{"formula": "zinc-blende GaN", "experiment": "GaN (P63mc): volume 11.52 Å³/atom (diffraction)", "xc": "GFN1-xTB (tight binding)", "atomic volume [A^3/atom]": 12.9}
{"formula": "NbTaAlYO8", "sg": "P2, no. 3", "case": "-1% strain applied along the [010] axis", "xc": "PBEsol", "remark": "doubtful", "electron band mass [m_0]": 4.55}
{"formula": "InGaZnO4", "sg": "R3m", "case": "-3% uniaxial strain along [11-20]", "experiment": "unstrained InGaZnO4 (amorphous): electron mass 0.34 m_e", "xc": "PBE+D3(BJ)", "electron band mass [m_0]": 0.20}
{"formula": "Li2C3", "sg": "C2/m, no. 12", "xc": "PBE", "atomic volume [A^3/atom]": 9.6}
{"formula": "Hf2CdP2", "sg": "P4mm", "case": "at 10 GPa", "xc": "PBEsol", "atomic volume [A^3/atom]": 20.8}
{"formula": "Cs2SnPbCl6", "sg": "P4/mmm", "xc": "optB88-vdW", "atomic volume [A^3/atom]": 35.3}
{"formula": "HgSnS2", "sg": "R3m, no. 160", "xc": "r²SCAN+rVV10", "electron band mass [m_0]": 0.24}
{"formula": "Zn3P2", "sg": "Ia-3, no. 206", "case": "(001) in-plane biaxial strain of +3%, no out-of-plane cell relaxation", "xc": "PBE", "E_strain [meV atom⁻¹]": 13.80, "average in-plane stress (σxx + σyy)/2 (tensile > 0) [GPa]": 3.818}
{"formula": "CdSnO2", "sg": "P4mm, no. 99", "case": "keeping the SnZnO2 lattice", "xc": "PBE+D3(BJ)", "remark": "doubtful", "hole conductivity effective mass (directional harmonic mean) [m_0]": 0.911}
{"formula": "HfTiO4", "sg": "P21/m", "case": "+2.4% uniaxial strain along [010]", "xc": "SevenNet-l3i5+D3(BJ) (machine-learned potential)", "atomic volume [A^3/atom]": 10.9}
{"formula": "GaTa2Sc2As", "sg": "F222, no. 22", "case": "(010) in-plane biaxial strain of -1.6%", "xc": "PBE", "longest center-to-vertex distance in the As coordination polyhedron [Å]": 2.763, "out-of-plane strain normal to (010) [%]": 1.163}
{"formula": "Ta5VN3", "sg": "Cm", "xc": "RPBE", "density of states N(E) averaged over approximately EF ± 0.2 eV [states/eV per atom]": 0.409}
{"formula": "ZnCdP2S6", "sg": "C2, no. 5", "case": "(001) in-plane biaxial strain of -2%", "xc": "PET-OMat-S+D3(BJ) (machine-learned potential)", "atomic volume [A^3/atom]": 20.0}
{"formula": "VLi2OF4", "sg": "Cmcm, no. 63", "xc": "PBE+U", "magnetic moment [μ_B/atom]": 0.12}
{"formula": "PbSn4Te5", "sg": "I4/mmm", "xc": "SevenNet-l3i5 (machine-learned potential)", "atomic volume [A^3/atom]": 33.5}
{"formula": "monoclinic InSe", "sg": "C2/m, no. 12", "xc": "PBE+D3(BJ)", "softest optical mode frequency at q = 0 (negative if unstable) [cm^-1]": 51.65}